First-principles data

Q: What does DFT (r2SCAN) give for the (010) surface of orthorhombic HoCd3Pb in Cmmm?
A: The surface energy per unit area is 0.70 J m-2.

Task: estimate the DFT (r2SCAN) result for tetragonal AuPb3 in I-42m.
Answer: majority-minus-minority spin polarisation of the current 0.00 %, smallest principal value of the plasma frequency tensor 3.38 eV, ω_p (maximum over directions) 4.71 eV, resistivity × mean free path (ρλ) 20.9 10⁻¹⁶ Ω m², ρλ figure of merit along the optimum axis 15.2 10⁻¹⁶ Ω m² and ρλ along the worst axis 25.7 10⁻¹⁶ Ω m²

Task: estimate the DFT (r2SCAN) result for TiIr3Al2 in P-3m1.
Answer: ΔH_f -1.00 eV/atom

Q: What does r2SCAN with independent particles and HSE06's gap give for TiO(SO4) in Pnma (gap: HSE06, wavelength: 589, thickness: 500)?
A: The polarization-dependent absorption edge shift is 0.42 eV, the α(589 nm) is 0.00 per μm, the theoretical maximum solar cell efficiency for a film 500 nm thick is 0.3 %, the ε_∞ (IPA) is 3.40 and the Abbe number V_d is 18.0.

Q: What does HSE06+D3 give for tetragonal Ag2CdSnTe4 in I-42m?
A: The atomic volume is 32.2 Å³/atom.

Q: What does r2SCAN+rVV10 give for cubic In7GaSb8 in F-43m?
A: The shear elastic modulus is 23 GPa and the E-modulus is 60 GPa.

Q: What does Boltzmann equation in r2SCAN give for stannite Cu2ZnSiTe4 in I-42m?
A: The proportion of κ_L due to wave-like phonon tunnelling at 300 K (Boltzmann equation, r2SCAN) is 1.38 %, the anisotropy factor κ_lat(max)/κ_lat(min) at T = 300 K from the BTE with the r2SCAN meta-GGA is 1.26, the 300 K lattice thermal conductivity (LTC) in the lowest-κ direction from r2SCAN Boltzmann transport calculations is 7.32 W/(m·K), the r2SCAN average phonon linewidth-to-frequency ratio at 300 K is 1.0 % and the average lattice thermal conductivity at 300 K from the Boltzmann transport equation with r2SCAN is 8.61 W/(m·K).

Q: What does r2SCAN, harmonic give for rhombohedral PbLa3O6 in R-3 (element: Pb)?
A: The r2SCAN wavenumber of the lowest Γ-point optical phonon (negative when imaginary) is 52 cm^-1, the r2SCAN frequency of the highest-lying Γ phonon before the LO-TO correction is 516 cm^-1, the lowest cell-doubling phonon frequency (r2SCAN, negative if imaginary) is 39 cm^-1, the r2SCAN most negative phonon frequency (0 if no imaginary modes) is 0 cm^-1, the phonon cutoff frequency from r2SCAN is 553 cm^-1 and the centre of gravity of the r²SCAN vibrational density of states is 248 cm^-1.

Task: estimate the r2SCAN+rVV10 result for tetragonal Y3Ge2 in P4/mbm (remark: the magnetic order is undecided).
Answer: net magnetic moment μ 0.13 μB per atom

Q: What does r2SCAN+rVV10 give for the (10-12) surface of hexagonal Rb3TeSe2 in P-62m?
A: The surface energy per unit area is 0.29 J m-2.

Q: What does DFT (r2SCAN) give for orthorhombic CuPtO2 in Pmna?
A: The maximum atomic magnetic moment μ_max is 0.58 Bohr magnetons, the magnetisation μ_0M is 0.00 T and the energy of the lowest non-ferromagnetic order relative to the ferromagnetic state is -33 meV per magnetic atom.

Task: estimate the derived from Berry phases for the Born charges (r2SCAN+U) result for V2O3 in C2/c.
Answer: largest principal value of Z*(V) 4.06 e

Q: What does DFT (r2SCAN) give for tetragonal BaSr8Ca4 in I4/m?
A: The shear elastic modulus is 7 GPa and the E-modulus is 17 GPa.

Q: What does derived from AMSET without the carriers' screening of phonons (r2SCAN's bands fitted to HSE06's, with spin-orbit coupling), and from the phonons' Boltzmann equation (r2SCAN+rVV10) give for Sr3Al2As4 in C2/c?
A: The n-type zT_max at 600 K with κ_lat extrapolated from 300 K is 0.374.

As measured, Ag2GeS3 (Cmc21) has a density of 4.82 g/cm³ (orthorhombic, experimental).
Q: What does DFT (r2SCAN) give for orthorhombic Ag2GeS3 in Cmc2_1?
A: The density is 4.76 g cm⁻³, the decomposition energy (negative if stable) is 5 meV/atom and the cohesive energy of the solid is 3.36 eV/atom.

Task: estimate the r2SCAN+rVV10 result for monoclinic Cu2ZnSiTe3S in Cm.
Answer: net magnetic moment μ 0.00 μB per atom

Q: What does r2SCAN+rVV10 give for the (0001) surface of trigonal CaMg5Bi4 in P-3m1?
A: The ionization potential is 4.04 eV.

Q: What does DFT (r2SCAN) give for pyrite-type MgTe2?
A: The ΔH_f is -0.71 eV/atom.

Experiment gives Ca2FeO3Cl (P4/nmm) a volume of 14.44 Å³/atom (diffraction).
Q: What does DFT (r2SCAN) give for tetragonal Ca2FeO3Cl in P4/nmm?
A: The atomic volume is 14.3 Å³/atom.

Q: What does Meep, on r2SCAN with the gap of HSE06 give for monoclinic MgBe2Se3 in Cc?
A: The metalens zone efficiency at 532 nm is 49.3 %.

Task: estimate the r2SCAN+rVV10 result for cubic Ga4Sb3As in P-43m.
Answer: density 5.55 g cm⁻³, decomposition energy (negative if stable) 24 meV/atom and cohesive energy of the solid 3.19 eV/atom

Q: What does hybrid DFT (HSE06) give for monoclinic Mg3SeS2 in Cc?
A: The computed bandgap is 4.10 eV.

Task: estimate the DFT (r2SCAN) result for monoclinic Zn5In2Te8 in C2 (temperature: 300, grain: 20).
Answer: highest principal lattice thermal conductivity (LTC) at 300 K from an r2SCAN phonon BTE calculation 5.16 W/(m·K), isotopically pure average lattice thermal conductivity at 300 K (r2SCAN, BTE) 4.51 W/(m·K), Γ_4ph/Γ_total of heat-carrying phonons at 300 K (r2SCAN, BTE) 12.0 %, κ-weighted median phonon MFP (r2SCAN, BTE, 300 K) 116.8 nm, a-axis lattice thermal conductivity at 300 K (r2SCAN, phonon BTE) 4.76 W/(m·K) and r2SCAN lattice thermal conductivity κ_L in the b direction at 300 K from the phonon Boltzmann equation 3.39 W/(m·K)

Task: estimate the AMSET without the carriers' screening of phonons (r2SCAN's bands fitted to HSE06's, with spin-orbit coupling) result for trigonal In4Sb2S9 in P-3c1.
Answer: relative contribution of polar optical phonons to hole scattering in the pure crystal at 900 K 93 %, ratio of the maximum p-type power factor along the best axis to the worst-axis power factor at the same carrier concentration (AMSET, 900 K) 4.3, peak thermoelectric power factor (PF) for holes along the most favorable axis calculated with AMSET at 900 K 11.9 μW/(cm K²), AMSET electrical conductivity at 900 K for a hole concentration of 10¹⁹ cm⁻³ 4 S/cm and hole mobility at p = 10¹⁹ cm⁻³ and 900 K (AMSET) 2 cm²/Vs